First-principles data

We ran r2SCAN meta-GGA on YIn3S6 (space group P2_1/m) and found that its volume is 21.8 Å³/atom.
We ran band alignment (HSE06, as a correction to r²SCAN) on the (010) perovskite GdGaO3 surface (against: GaN) (remark: about 0.7 eV less on a face of like energy) and found that its barrier for holes from GaN by HSE06 is 1.30 eV.
We ran the study of a defect (r²SCAN, against HSE06's band edges) on Zn-site Li in PbMg3Zn20O24 (space group R3) and found that its dopant's formation energy in mid-gap is -0.24 eV.
When CaAl2ThO6 (space group Pmn2_1) is calculated with PBE0, the energy of formation is -3.41 eV/atom.
We ran HSE06 hybrid DFT on Ba2BiO2(PO4) (space group Cmc2_1) and found that its calculated band gap is 4.14 eV.
When LaSc(BO3)2 (space group P-1) is calculated with r2SCAN meta-GGA, the energy of formation is -3.30 eV/atom.
When NaCdInI2Br2 (space group Pnma) is calculated with r2SCAN meta-GGA, the volume is 33.5 Å³/atom.
When RbAgTe (space group Pmma) is calculated with r2SCAN meta-GGA, the net moment is 0.00 μB/atom.
We ran DFT (PBEsol) on Pd5Hg2Sn (space group P4/mmm) and found that its bulk modulus is 161 GPa.
When CaNi2O5 (space group P-1) is calculated with r²SCAN+U+rVV10, the energy of formation is -1.42 eV/atom.
When NdB6 (space group Pm-3m) (temperature: 1600) is calculated with PET-OMat corrected by r²SCAN, the difference between the largest and the smallest expansion along the cell's axes, from 300 K to 1600 K, in dynamics under a potential corrected by DFT is 0.0 10⁻⁶/K.
We ran a fit to the RPA's screening (on r²SCAN's bands) on Ag3PSe4 (space group Pmn2_1) and found that its inverse range of the screening is 1.23 Å⁻¹.
We ran r²SCAN+rVV10 on the (101) surface of BaY2S4 (space group Pnma) and found that its surface energy is 0.90 J/m2.
We ran r2SCAN meta-GGA on Pb4Ru4O13 (space group F-43m) and found that its lead of parallel spins over the best other order is -131 meV per magnetic atom.
We ran HSE06 hybrid DFT on Sr3SnNb8O24 (space group P1) and found that its calculated least direct gap is 3.16 eV and its calculated band gap with spin-orbit coupling is 3.02 eV.
We ran revTPSS on H at an interstitial site in AlB2-type TiB2 (remark: in a cell of 18 atoms) and found that its binding energy of one added H atom is -1.61 eV and its volume that one added H atom takes up is 2.0 Å³.
We ran r2SCAN meta-GGA on CeNi3 (space group Immm) and found that its volume is 14.8 Å³/atom. Experiment gives CeNi3 (P63/mmc) a volume of 14.80 Å³/atom (diffraction).
We ran r2SCAN meta-GGA on the (01-1) Bi12PdTa3O27F surface (space group P1) (remark: may be polar) and found that its surface energy is 0.65 J/m2.
When the (10-11) surface of D019 MgCd3 (space group P63/mmc) is calculated with r²SCAN+rVV10, the work function is 4.12 eV.
When Sn2Nb2O7 (space group P1) is calculated with r²SCAN+rVV10, the energy of formation is -2.38 eV/atom.
We ran rev-vdW-DF2 on LiPtAsS2 (space group P2_1) and found that its density is 5.45 g/cm³ and its energy above competing phases is 108 meV/atom.
We ran r2SCAN meta-GGA on Zr3Ru2OsB3 (space group Amm2) and found that its volume is 13.3 Å³/atom.
We ran r²SCAN+rVV10 on GdBi23Se30S6 (space group Cm) (remark: the magnetic order is undecided) and found that its largest atomic moment is 6.98 μB, its magnetisation is 0.05 T and its lead of parallel spins over the best other order is 0.0 meV per magnetic atom.
We ran r²SCAN+rVV10 on the (0001) Ag2Hg4Ni3F30 surface (space group R-3) and found that its semilocal ionisation energy is 10.83 eV and its semilocal electron affinity is 9.27 eV.